- SiGe3O8 in Immm, (001) in-plane biaxial strain of -2%: HSE06@PBE computed smallest direct gap 4.313 eV
- lithium lanthanum niobium nitride (Li4LaNbN4) in P2/m: HSE03 computed smallest direct gap 1.605 eV
- Mg4STe3 in P-4m2, +1.5% biaxial strain in (001), no Poisson relaxation: optB88-vdW computed smallest direct gap 2.255 eV
- zinc-blende BP: HSEsol computed smallest direct gap 4.343 eV [measured: BP (F-43m): smallest direct gap 4.25 eV (film, photo- and electroreflectance)]
- BaSrZrTiO6 in Pmm2, -0.8% strain applied along the [001] axis: LAK computed smallest direct gap 3.045 eV
- barium aluminum hafnium oxide (BaAl2HfO6) in P4/mmm: PBE computed smallest direct gap 2.490 eV
- CdZnSSe in Pmm2, at 1.5 GPa: GW (G0W0@PBE) computed smallest direct gap 1.892 eV [measured: Cd0.5Zn0.5S0.5Se0.5 (wurtzite, P63mc): band gap 2.45 eV (film, 300 K, optical transmission)]
- indium sulfide (InS) in Pnnm, +3.6% biaxial strain in (100), no Poisson relaxation: PBE computed smallest direct gap 1.406 eV [measured: unstrained InS (orthorhombic, Pnnm): smallest direct gap 2.58 eV (single crystal, 10 K, optical absorption)]
- cubic PbZrO3: r²SCANh computed smallest direct gap 3.512 eV
- tungsten sulfide (WS3) in P4/ncc: HSE06@PBE computed smallest direct gap 1.334 eV
- Al3PAs2 in I-4m2, +3.6% strain applied along the [001] axis: PBE computed smallest direct gap 1.862 eV
- ScGa3Al4N8 in Pm: PBEsol computed smallest direct gap 3.023 eV
- C2SiN4 in Cc, +2.25% shear deformation between [010] and [001]: HSE06@PBE computed smallest direct gap 3.141 eV
- Mg2GeO2Se2 in Cm, -3% strain applied along the [010] axis: HSE06@PBE computed smallest direct gap 1.552 eV
- Ba3Ti2ZrO9 in Cmmm: WC computed smallest direct gap 2.161 eV
- In4PAs3 in Pmm2: r2SCAN (remark: doubtful: the gap is so narrow that the bands may be crossed or inverted) computed smallest direct gap 0.072 eV
- Cd2SeTe in R3m: PW91 (remark: doubtful: the gap is so narrow that the bands may be crossed or inverted) computed smallest direct gap 0.130 eV
- lead hafnium zirconium oxide (Pb3HfZr2O9) in P3m1: HSE06@PBE computed smallest direct gap 4.097 eV
- lead zirconium oxide (Pb3Zr2O7) in I4/mmm: WC computed smallest direct gap 2.010 eV
- magnesium zinc oxide (MgZnO2) in P3m1: HSE06 computed smallest direct gap 3.359 eV [measured: MgZnO2 (alloy, P63mc): band gap 4.5 eV (film)]
- lead tin bromide (PbSnBr4) in R-3m: PBEsol0 computed smallest direct gap 3.651 eV
- GeSi3 in P-4m2, -1.5% biaxial strain in the (001) plane: HSE06 computed smallest direct gap 1.351 eV
- SiGe in Cm: HSE03 computed smallest direct gap 1.474 eV
- calcium strontium titanium oxide (CaSrTi2O6) in Pmm2, in the CaSrHf2O6 lattice: PBE0+D3(BJ) computed smallest direct gap 4.540 eV